Calculations on Sr2CdC3N6 (C2/m, no. 12) with r2SCAN yield a calculated density of 3.579 g/cm^3, an average nearest-neighbor distance of 1.559 angstrom, an a-axis length of 6.629 angstrom, a lattice constant b of 11.45 angstrom, a unit-cell edge length c of 5.468 angstrom and a β (conventional cell) of 114.3 deg.

With PBEsol, we obtain for PtAl (Pnma) a calculated density of 12.21 g/cm^3, an average nearest-neighbor distance of 2.531 angstrom, an a-axis length of 5.401 angstrom, a lattice constant b of 4.131 angstrom, a unit-cell edge length c of 5.417 angstrom and an avg. distance from Al to its 6 NNs of 2.591 angstrom. When PtAl (P213) is measured, the density is 12.8 g/cm³ (X-ray).

With r2SCAN, we obtain for BaCdO2 (Pnma, no. 62) a calculated density of 6.913 g/cm^3, an average nearest-neighbor distance of 2.366 angstrom, an a-axis length of 6.163 angstrom, a lattice constant b of 3.670 angstrom, a unit-cell edge length c of 11.97 angstrom and an average Ba-site bond length (7 nearest neighbors) of 2.775 angstrom. When it is measured, a = 6.168, b = 3.66, c = 11.95 Å (diffraction, on the paper's own axes).

Calculations on PtPbSeTe (Pmn21, no. 31) with r2SCAN+rVV10 yield a calculated density of 9.959 g/cm^3, an average nearest-neighbor distance of 2.600 angstrom, an a-axis length of 4.172 angstrom, a lattice constant b of 9.350 angstrom, a unit-cell edge length c of 5.205 angstrom and an average Pt-site bond length (3 nearest neighbors) of 2.533 angstrom.

With r2SCAN, we obtain for HfZr4Cu (P4/mmm) a calculated density of 7.948 g/cm^3, an average nearest-neighbor distance of 3.012 angstrom, an a-axis length of 3.199 angstrom, a unit-cell edge length c of 12.39 angstrom and an average Cu-site bond length (12 nearest neighbors) of 2.962 angstrom.

Calculations on Zr4AsP3Te2Se2 (P1, no. 1) with r2SCAN yield a calculated density of 6.264 g/cm^3, an average nearest-neighbor distance of 2.670 angstrom, an a-axis length of 6.345 angstrom, a lattice constant b of 6.346 angstrom, a unit-cell edge length c of 7.349 angstrom and an avg. distance from As to its 6 NNs of 2.764 angstrom.

Calculations on Pb5Si3 (Pm, no. 6) with r2SCAN yield a calculated density of 7.138 g/cm^3, an average nearest-neighbor distance of 2.720 angstrom, an a-axis length of 7.450 angstrom, a lattice constant b of 4.444 angstrom, a unit-cell edge length c of 7.872 angstrom and a β (conventional cell) of 90.03 deg.

Calculations on Ca3Sn2PbS6 (C2/m) with r2SCAN yield a calculated density of 4.316 g/cm^3, an average nearest-neighbor distance of 2.871 angstrom, an a-axis length of 12.95 angstrom, a lattice constant b of 5.788 angstrom, a unit-cell edge length c of 8.195 angstrom and a β (conventional cell) of 108.4 deg.

Calculations on Rb2Ag2SeTe (P-6m2) with r2SCAN yield a calculated density of 5.107 g/cm^3, an average nearest-neighbor distance of 3.021 angstrom, an a-axis length of 4.702 angstrom, a unit-cell edge length c of 10.08 angstrom and an average Rb-site bond length (12 nearest neighbors) of 3.704 angstrom.

Calculations on Lu6WS12 (R-3, no. 148) with r2SCAN yield a calculated density of 6.374 g/cm^3, an average nearest-neighbor distance of 2.515 angstrom, an a-axis length of 11.55 angstrom, a unit-cell edge length c of 10.95 angstrom and an average W-site bond length (6 nearest neighbors) of 2.392 angstrom.

With r2SCAN, we obtain for LaSc3O6 (R-3, no. 148) a calculated density of 4.396 g/cm^3, an average nearest-neighbor distance of 2.100 angstrom, an a-axis length of 5.691 angstrom, a unit-cell edge length c of 14.94 angstrom and an average La-site bond length (6 nearest neighbors) of 2.417 angstrom.

Calculations on CaAl2P2 (R-3m, no. 166) with r2SCAN yield a calculated density of 2.425 g/cm^3, an average nearest-neighbor distance of 2.528 angstrom, an a-axis length of 3.841 angstrom, a unit-cell edge length c of 25.09 angstrom and an average P-site bond length (3 nearest neighbors) of 2.429 angstrom.

Calculations on ZnAl2SiN4 (Pm, no. 6) with HSE06 yield a calculated density of 4.071 g/cm^3, an average nearest-neighbor distance of 1.807 angstrom, an a-axis length of 4.979 angstrom, a lattice constant b of 3.052 angstrom, a unit-cell edge length c of 5.461 angstrom and a β (conventional cell) of 90.28 deg.

With r2SCAN, we obtain for SrSn2SbAs (C2/m, no. 12) a calculated density of 5.684 g/cm^3, an average nearest-neighbor distance of 2.920 angstrom, an a-axis length of 18.54 angstrom, a lattice constant b of 4.380 angstrom, a unit-cell edge length c of 7.576 angstrom and a β (conventional cell) of 97.69 deg.

With r2SCAN, we obtain for HfV2AlIn3 (Fmm2, no. 42) a calculated density of 8.468 g/cm^3, an average nearest-neighbor distance of 2.717 angstrom, an a-axis length of 5.400 angstrom, a lattice constant b of 9.648 angstrom, a unit-cell edge length c of 9.812 angstrom and an avg. distance from In to its 9 NNs of 2.849 angstrom.

With r2SCAN, we obtain for Ta4W3 (P6/mmm, no. 191) a calculated density of 17.12 g/cm^3, an average nearest-neighbor distance of 2.717 angstrom, an a-axis length of 5.211 angstrom, a unit-cell edge length c of 5.260 angstrom and an average W-site bond length (4 nearest neighbors) of 2.606 angstrom.

With r2SCAN, we obtain for Hf3Sb (Pm-3n, no. 223) a calculated density of 12.76 g/cm^3, an average nearest-neighbor distance of 2.858 angstrom, an a-axis length of 5.551 angstrom and an average Hf-site bond length (14 nearest neighbors) of 3.226 angstrom. In experiments on Hf3Sb (Fe3P type, I-4), the density is 12.37 g/cm³ (X-ray density, X-ray powder diffraction).

With r2SCAN, we obtain for Ni3Sn (P63/mmc) a calculated density of 9.767 g/cm^3, an average nearest-neighbor distance of 2.539 angstrom, an a-axis length of 5.246 angstrom, a unit-cell edge length c of 4.206 angstrom and a shortest interatomic distance involving Sn of 2.624 angstrom. Experimentally, it has a = 5.286, c = 4.249 Å (hexagonal).

Calculations on InAlBSb3 (P3m1, no. 156) with r2SCAN yield a calculated density of 5.217 g/cm^3, an average nearest-neighbor distance of 2.521 angstrom, an a-axis length of 4.232 angstrom, a unit-cell edge length c of 10.63 angstrom and an average Sb-site bond length (first coordination sphere) of 2.618 angstrom.

With r2SCAN+D3(BJ), we obtain for ordered LaPtI0.75Br0.25 (Cm, no. 8) a calculated density of 7.811 g/cm^3, an average nearest-neighbor distance of 2.971 angstrom, an a-axis length of 24.27 angstrom, a lattice constant b of 4.374 angstrom, a unit-cell edge length c of 7.568 angstrom and a β (conventional cell) of 108.0 deg.

Calculations on KTlInNbTe4 (I222, no. 23) with r2SCAN yield a calculated density of 5.404 g/cm^3, an average nearest-neighbor distance of 2.928 angstrom, an a-axis length of 8.188 angstrom, a lattice constant b of 8.371 angstrom, a unit-cell edge length c of 8.621 angstrom and an average K-site bond length (14 nearest neighbors) of 3.959 angstrom.

Calculations on silicon (Cmmm, no. 65) with PBEsol yield a calculated density of 3.159 g/cm^3, an average nearest-neighbor distance of 2.465 angstrom, an a-axis length of 2.644 angstrom, a lattice constant b of 4.530 angstrom, a unit-cell edge length c of 2.465 angstrom and an average Si-site bond length (first coordination sphere) of 2.666 angstrom. Experiment gives Si (Fd-3m) a density of 2329 kg/m³ (293 K).

Calculations on Y2Co2Ga (Immm, no. 71) with r2SCAN yield a calculated density of 6.696 g/cm^3, an average nearest-neighbor distance of 2.566 angstrom, an a-axis length of 4.066 angstrom, a lattice constant b of 5.364 angstrom, a unit-cell edge length c of 8.311 angstrom and an average Co-site bond length (10 nearest neighbors) of 2.783 angstrom. Experimentally, it has a = 4.105, b = 5.382, c = 8.457 Å (single-crystal and powder diffraction, on the paper's own axes).

With r2SCAN, we obtain for GaAlAsBi (R3m, no. 160) a calculated density of 5.791 g/cm^3, an average nearest-neighbor distance of 2.554 angstrom, an a-axis length of 4.252 angstrom, a unit-cell edge length c of 41.83 angstrom and an average Bi-site bond length (4 nearest neighbors) of 2.683 angstrom.

Calculations on TaAl (Cmcm) with r2SCAN yield a calculated density of 10.44 g/cm^3, an average nearest-neighbor distance of 2.664 angstrom, an a-axis length of 2.905 angstrom, a lattice constant b of 10.47 angstrom, a unit-cell edge length c of 4.346 angstrom and an average Al-site bond length (2 nearest neighbors) of 2.609 angstrom.

With r2SCAN, we obtain for potassium thiogallate (C2/c, no. 15) a calculated density of 2.648 g/cm^3, an average nearest-neighbor distance of 2.518 angstrom, an a-axis length of 8.111 angstrom, a lattice constant b of 10.43 angstrom, a unit-cell edge length c of 6.001 angstrom and a β (conventional cell) of 121.2 deg.

With r2SCAN, we obtain for ordered CdSi0.5Ge0.5P0.5Sb0.5As (P1, no. 1) a calculated density of 5.151 g/cm^3, an average nearest-neighbor distance of 2.415 angstrom, an a-axis length of 5.997 angstrom, a lattice constant b of 6.021 angstrom, a unit-cell edge length c of 6.967 angstrom and an avg. distance from Si to its 4 NNs of 2.396 angstrom.

With r2SCAN, we obtain for BaIn2S2Se2 (Cccm, no. 66) a calculated density of 4.601 g/cm^3, an average nearest-neighbor distance of 2.624 angstrom, an a-axis length of 6.710 angstrom, a lattice constant b of 11.28 angstrom, a unit-cell edge length c of 11.23 angstrom and an average In-site bond length (4 nearest neighbors) of 2.555 angstrom.

With r2SCAN, we obtain for cobalt monoboride (P63/mmc, no. 194) a calculated density of 7.237 g/cm^3, an average nearest-neighbor distance of 1.961 angstrom, an a-axis length of 3.132 angstrom, a unit-cell edge length c of 3.768 angstrom and an average Co-site bond length (6 nearest neighbors) of 2.039 angstrom. Experimentally, CoB (Pnma) has a density of 7.32 g/cm³ (theoretical density).

Calculations on Hg2Ag3 (C2/m) with r2SCAN yield a calculated density of 12.59 g/cm^3, an average nearest-neighbor distance of 2.928 angstrom, an a-axis length of 9.445 angstrom, a lattice constant b of 4.166 angstrom, a unit-cell edge length c of 6.762 angstrom and a β (conventional cell) of 134.1 deg. As measured, Ag1.2Hg0.8 (alloy, paraschachnerite, Cmcm) has a density of 12.98 g/cm³ (calculated from X-ray cell).

Calculations on SeO2 (Fdd2) with r2SCAN yield a calculated density of 4.341 g/cm^3, an a-axis length of 8.026 angstrom, a lattice constant b of 9.976 angstrom, a unit-cell edge length c of 4.242 angstrom and an average Se-site bond length (4 nearest neighbors) of 1.893 angstrom. In the lab, SeO2 (selenolite, tetragonal, P42/mbc) shows a density of 4.161 g/cm³ (299 K, X-ray diffraction).

With r2SCAN, we obtain for Be4Se3O (P-43m, no. 215) ([110] axis strained uniaxially by +1%) a calculated density of 4.223 g/cm^3, an average nearest-neighbor distance of 1.947 angstrom, a smallest first-neighbour distance of selenium of 2.214 angstrom, a longest Se–neighbour distance in the first coordination sphere of 2.226 angstrom and an average transverse strain of -0.200 %.